DFT results

When MgZnO$_2$ (space group #40) is calculated with PBE, the a is 6.572 Å, the unit-cell parameter b is 7.902 Å, the lattice parameter c is 7.905 Å, the crystallographic density D$_x$ is 3.937 g/cm³ and the average distance from each atom to its closest neighbor is 1.969 Å.
We ran PBEsol on TiNbCAl (space group #160) and found that its D(E) averaged from about 0.2 eV below to about 0.2 eV above E$_F$ is 0.299 states/eV per atom and its average Fermi velocity is 3.273 10⁵ m/s.
We ran B3PW91 on aluminium arsenide (under 1 GPa pressure) and found that its calculated energy gap is 2.68 eV. When AlAs (zincblende, F-43m) at ambient pressure is measured, the band gap is 2.15 eV (300 K, indirect).
When a sheet of SnMgO2 is calculated with PBEsol, the calculated direct band gap is 3.238 eV.
We ran GW (G0W0 from LDA) on MgHgSe2 (space group P3m1) and found that its calculated energy gap is 0.60 eV.
We ran LDA on TaSi$_3$C$_2$Ge$_2$ (space group #156) and found that its D(E) averaged from about 0.4 eV below to about 0.4 eV above E$_F$ is 0.382 states/eV per atom.
When β-gallium monoselenide (+0.8% equibiaxial strain in (0001)) is calculated with PBE+D3(BJ), the atomic volume is 24.8 Å^3/atom. Experimentally, unstrained GaSe (P63/mmc) has a volume of 24.24 Å³/atom (diffraction).
When Cu$_2$GaAlO$_4$ (space group #164) (constrained to the Cu$_2$InAlO$_4$ lattice) is calculated with WC, the conduction-band effective mass is 0.46 m_e.